Simulation summary

SnTiPb2O6 (Amm2), +3.6% shear strain between [010] and [001] by TPSS (remark: doubtful: the cells may differ in a second way, such as a distortion that only some of them made, so their differences needn't come from the stated change) => conduction-band effective mass 0.36 m₀
ZrCs2F4Br2 (P4/mmm) by r2SCAN meta-GGA => volume 26 A^3/atom
TaNaO3 (Pnma) by DFT (PBEsol) => conduction-band effective mass 1.37 m₀
permingeatite (Cu3SbSe4) by DFT (PBE) => calculated band-gap energy 0.0 eV [observed: band gap = 0.31 eV]
SnMgO3 (R32) by DFT (PBE) => calculated minimum direct band gap 2.310 eV
BiSb3SeTe5 (Cm) by r2SCAN+D3(BJ)-ATM => formation energy from the elements -0.2 eV/atom
rutile TiO2 (P42/mnm), +1% biaxial strain in the (001) plane, other dimensions held by revPBE => lowest q = 0 optical phonon frequency ν_opt (minus sign if imaginary) -169.4 1/cm, average ε_∞ 7.787, zero-frequency electronic refractive index (directional average) 2.791 [observed: unstrained TiO2 (rutile, P42/mnm): electronic permittivity = 7.33 (low temperature), refractive index = 2.7 (visible)]
ordered KTa0.5Nb0.5S3 (P4/mmm) by SevenNet-l3i5 (machine-learned potential) => volume 23 A^3/atom
HfZrNbN3 (I4mm), +3% biaxial strain in the (001) plane by DFT (PBE) => volume 12 A^3/atom
hcp Au by r2SCAN meta-GGA (remark: doubtful) => density of states within about 0.2 eV of the Fermi energy 0.293 states/eV per atom
AlTaO4 (P1), Cm order with 62% unlike pairs by HSE06 hybrid DFT (remark: doubtful: it includes the strain energy of another functional's geometry) => energy difference ΔE with respect to the Cmc21 ordered configuration -83.63 meV per atom
B2 AgY by r2SCAN meta-GGA (remark: without LO-TO splitting) => highest-frequency Γ mode without LO–TO splitting 122 1/cm
ordered Ge0.5Si0.5O2 (P-42_1m) by HSE06@PBE => calculated band-gap energy 4.6 eV
LiHTaNbO6 (R3) by MACE-MPA-0 (machine-learned potential) => lowest q = 0 optical phonon frequency ν_opt (minus sign if imaginary) -1441 1/cm
WC-type MoN (P-6m2) by PET-MAD-S 1.6 (machine-learned potential) => volume 10 A^3/atom [observed: MoN (P63mc): volume = 10.01 Å³/atom (diffraction)]
KBiTi2O6 (Fm-3m), at 2 GPa by GLLB-SC => conduction-band effective mass 0.38 m₀
TiSe2, sheet by SevenNet-l3i5 (machine-learned potential) => in-plane ⟨Y_2D⟩ 48.93 N/m
Ru2P (Pnma) by SevenNet-l3i5 (machine-learned potential) => volume 13 A^3/atom [observed: volume = 13.09 Å³/atom (diffraction)]
ordered Hg0.8Zn0.2Se (I-4m2) by Stillinger-Weber (force field) (remark: without LO-TO splitting) => highest-frequency Γ mode without LO–TO splitting 301 1/cm
MnAuRb2Cl6 (P-3m1) by DFT (PBEsol) => net magnetization 0.4 μB/atom
Cu4AgAs3S4 (Pm), -0.75% biaxial strain in the (001) plane by PET-MAD-S 1.6 (machine-learned potential) => volume 19 A^3/atom
thiospinel Ni2CoS4 (Fd-3m), -2% biaxial strain in the (100) plane by DFT-LDA => density of states within about 0.4 eV of the Fermi energy 0.552 states/eV per atom, energy relative to the unstrained structure 8.029 meV per atom, mean biaxial stress (tension positive) -4.838 GPa
L12 Fe3Ge by DFT (PBE) => volume 12 A^3/atom [observed: Fe3Ge (P63/mmc): volume = 12.21 Å³/atom (diffraction)]
ordered PbZr0.5Ti0.5O3 (P4mm), +2% uniaxial strain along [100], other dimensions held by DFT (PBE) (remark: doubtful) => hole conductivity effective mass (directional harmonic mean) 0.591 m₀